Ge₂Si₃C₃Sn₂ in R3m, +1.6% (0001) biaxial strain / DFT-PBE / N(E) within ~0.2 eV of E_F: 0.101 states/eV per atom / strain energy: 5.948 meV atom⁻¹ / mean in-plane normal stress in the tension-positive convention: 3.442 GPa
CaHfTa₂O₈ in P2, uniaxially strained by -2.4% along [001] / DFT-PBEsol (remark: doubtful) / conduction-band effective mass: 1.57 mₑ
La₃FeSnO₈ in Cmcm / PBE+U / formation energy per atom: -3.0 eV atom⁻¹
MnCoTe₂ in Pmma / AM05 (remark: doubtful: it includes the strain energy of another functional's geometry) / formation energy per atom: 0.1 eV atom⁻¹
Pd2GeSi in P4mm / DFT-PBEsol / atomic volume: 15 Å³ per atom
Ru2Co2NiSi10 in R3m, -1.5% uniaxial strain along [0001] / DFT-PBE / lattice parameter along the a axis: 3.825 Å / c-axis lattice parameter: 48.80 Å / volumetric mass density: 5.314 g/cm3 / mean distance to the closest neighbouring atom: 2.342 Å / distance from nickel to the closest atom in its first coordination shell: 2.338 Å / longest Ni–X distance (X = first-shell neighbor): 2.362 Å
ZrTi₂FeNi₂ in P2₁/m, +1% (001) biaxial strain / DFT-PBEsol / theoretical band-gap energy: 0.0 eV
ZrGeSb in P4/nmm, +3% shear strain between [100] and [001] / DFT-PBE / N(E) within ~0.2 eV of E_F: 0.367 states/eV per atom / strain energy: 4.285 meV atom⁻¹ / τ: 2.139 GPa
Nb₈Al₂C₃N₃ in P3̄m1 / DFT (LDA) / theoretical band-gap energy: 0.0 eV
YAlN₂ in R3m / LAK / theoretical minimum vertical band gap: 3.133 eV
MnFe3 in P4/mmm / DFT-PBEsol / atomic volume: 11 Å³ per atom
HfZr₃Se₆S₂, ultrathin sheet / WC / theoretical band-gap energy: 0.4 eV
ordered ZnSe₀.₂₅S₀.₇₅ in P4̄3m / r2SCAN+D4 / atomic volume: 20 Å³ per atom
Ti₂SiPb in P6̄m2 / DFT-PBEsol / N(E) within ~0.2 eV of E_F: 0.602 states/eV per atom / average electron speed at the Fermi level: 2.760 10⁵ m/s
ThNi₂ in Fd3̄m, lattice fixed to that of ThIr₂ / DFT-PBEsol / highest spin magnetic moment among all atomic sites: 0.000 Bohr magnetons / polycrystalline Poisson's ratio ν (Hill average): 0.364 / longitudinal sound velocity v_l (polycrystalline): 2.911 km s⁻¹ / aggregate shear-wave velocity V_S: 1.347 km s⁻¹ / θ_D from the mean sound velocity: 171.1 K
CoPd₂Ni in P4/mmm, -1.5% (110) biaxial strain / DFT-PBE / atomic volume: 13 Å³ per atom
MgZn₅S₃Se₃ in P3m1 / PET-MAD-S 1.6 (machine-learned potential) / VRH shear modulus G: 28.65 GPa / aggregate Young's modulus Y (VRH): 74.86 GPa / elastic tensor component C11: 106.0 GPa / elastic tensor component C12: 48.27 GPa / elastic tensor component C13: 38.27 GPa / elastic tensor component C33: 119.5 GPa
CrTi₆C₄Ge in P6̄m2 / DFT-PBE (remark: doubtful) / magnetization M: 0.2 μB/atom
LiInSe₂ in P3m1 / DFT-HSE06 / theoretical band-gap energy: 0.9 eV [experiment: LiInSe2 (Pna21): band gap 2.83 eV (300 K, UV-vis-NIR transmission)]
CuSn₃ in C2/m, at a pressure of 4 GPa / DFT-PBEsol / longest Cu–X distance (X = first-shell neighbor): 2.648 Å / dilatation ΔV/V: -5.335 %
ordered Cd₀.₅Zn₀.₅S in P3m1 / DFT-PBE / incompressibility: 59 GPa
HfZr₂S₆ in P3̄m1 / MACE-MPA-0 (machine-learned potential) / lowest zone-center optical phonon frequency (negative if imaginary): 42.39 cm^-1
Ge₂SnTiO₆ in Fm3̄m, at a pressure of 3 GPa / MACE-MPA-0 (machine-learned potential) / atomic volume: 12 Å³ per atom
Ca₃PbSe₄ in Pmmm / DFT-PBEsol (remark: without LO-TO splitting) / highest phonon wavenumber at q = 0 (without LO–TO splitting): 214 cm^-1
ordered Sc₀.₈In₀.₂N in R3̄m, -1.5% (0001) biaxial strain / DFT-PBEsol / strain along the (0001) plane normal: 0.754 %
CuPt-ordered InGaP2 in R3m, at 4.5 GPa / DFT-PBEsol / dilatation ΔV/V: -5.287 %
Li₂TaSbO₆ in P4/m / HSE06@PBE / theoretical minimum vertical band gap: 4.137 eV
TaSbO₅ in I4mm, at a pressure of 10 GPa / DFT-PBE / atomic volume: 17 Å³ per atom
YMoSe₃ in P3m1, uniaxially strained by -0.75% along [112̄0] / PBE+D3(BJ) / mean transverse strain ε_trans: 0.250 %
ordered Ga₀.₇₅Al₀.₂₅N in P3m1 / GFN1-xTB (tight binding) / atomic volume: 13 Å³ per atom
Hf₃N₂ in R3m / DFT (LDA) / N(E) within ~0.2 eV of E_F: 0.602 states/eV per atom
YAl₂N₃ in P3̄m1 / PET-MAD-S 1.6 (machine-learned potential) / formation energy per atom: -1.4 eV atom⁻¹